Ba2LuIrO6 (space group Fm-3m), Pb substituting for Ir, 1 in 4
functional: DFT-PBEsol
density of states within about 0.4 eV of the Fermi level: 0.297 states/eV per atom
spin polarisation near the Fermi level: -51.74 %
net spin moment of the cell: 6.998 μB
largest spin moment on one atom: 1.016 μB

CoPSe (space group Pca21)
functional: DFT (r2SCAN)
volume: 14.5 Å³ per atom

HgBa2AsP (space group Cmc21)
functional: MACE-MPA-0 (machine-learned potential)
bulk modulus: 35 GPa

Ni3LaSi2 (space group P63/mmc)
functional: OFR2
density of states within about 0.4 eV of the Fermi level: 0.640 states/eV per atom

Zn5Ag2Au5 (space group C2/m), Co substitutional on Au (next to 4 Ag, 2 Au and 6 Zn), 1/15 substitution
functional: DFT (r2SCAN)
substitution energy: 0.88 eV

inverse Heusler GaCoMn2 (space group F-43m)
functional: DFT-PBEsol
remark: doubtful
energy of formation: -0.18 eV per atom

NiPtCoSi6 (space group P3m1)
functional: DFT-PBEsol
density of states within about 0.4 eV of the Fermi level: 0.199 states/eV per atom

Al5Ni2Ru3 (space group P2/m)
functional: DFT (r2SCAN)
density of states within about 0.4 eV of the Fermi level: 0.267 states/eV per atom

Al9Co2Y3 (space group Immm)
functional: DFT (LDA)
density of states within about 0.4 eV of the Fermi level: 0.440 states/eV per atom

SnLi2S3 (space group C2/c), neutral antisite Sn on the S sublattice (site 2 of 3), vs. pure elements, 24 atoms/cell
functional: DFT-PBEsol
defect formation energy: 1.95 eV

Y3MnAl3SiGe (space group P-6)
functional: DFT-PBEsol
density of states within about 0.4 eV of the Fermi level: 0.517 states/eV per atom
spin polarisation near the Fermi level: -45.75 %
largest spin moment on one atom: 2.022 μB
magnetocrystalline anisotropy (positive for an easy axis): -0.032 meV/atom
magnetocrystalline anisotropy per volume (positive for an easy axis): -0.274 MJ/m³
orbital moment of the most magnetic element: 0.042 μB

TiPt8 (space group I4/mmm)
functional: DFT-PBEsol
volume: 14.9 Å³ per atom
measured: volume 14.96 Å³/atom (diffraction)